DFT results

Within HSE06@PBE, HfSnO4 (hafnium tin oxide) (space group Pmn21) (+3% uniaxial strain along [001]) is found to have a calculated smallest direct gap of 4.063 eV. When unstrained GaN (2H, P63mc) is measured, the band gap is 3.39 eV (direct). Within DD-RSH-CAM, rock-salt GaN (space group Fm-3m) (+0.75% biaxial strain in the (110) plane) is found to have a calculated smallest direct gap of 4.074 eV. C2H6O6 (space group P21/c) (at 1.5 GPa) was studied in r2SCAN+D3(BJ), where its calculated smallest direct gap equals 4.180 eV. HAlSeO5 (space group C2/c) (on the lattice of HAlSO5) was studied in HSE, where its calculated smallest direct gap equals 5.721 eV. Within M08-SO, C8H4N2S2 (space group P21/c) (at 3 GPa) is found to have a calculated smallest direct gap of 6.071 eV. CuLi2IrH6 (space group P-3m1) (on the lattice of NaLi2IrH6) was studied in GGA-PBEsol, where its calculated smallest direct gap equals 2.057 eV. Within LDA, C2H4N2S2 (space group P21/c) (at 2 GPa) is found to have a calculated smallest direct gap of 2.047 eV. Rb2TlAs (rubidium thallium arsenide) (space group Amm2) was studied in CAM-B3LYP, where its calculated smallest direct gap equals 2.854 eV. In the lab, GaTe0.5Se0.5 (alloy, monoclinic, C2/m) shows a band gap of 1.8 eV (nanostructure, photoluminescence). Within TASK, Ga2TeSe (space group P63mc) is found to have a calculated smallest direct gap of 1.609 eV. Within PBEsol0, C18H16N2O4 (space group P-1) (-3% biaxial strain in the (100) plane) is found to have a calculated smallest direct gap of 4.301 eV. When unstrained HfO2 (monoclinic, P21/c) is measured, the smallest direct gap is 5.61 eV (powder, 300 K, diffuse reflectance). Within HISS+SOC, HfO2 (space group Pca21) (+2.25% shear strain between [010] and [001]) is found to have a calculated smallest direct gap of 7.254 eV. Within TASK, AgC2N3 (space group Cmcm) (+2% uniaxial strain along [001]) is found to have a calculated smallest direct gap of 4.333 eV.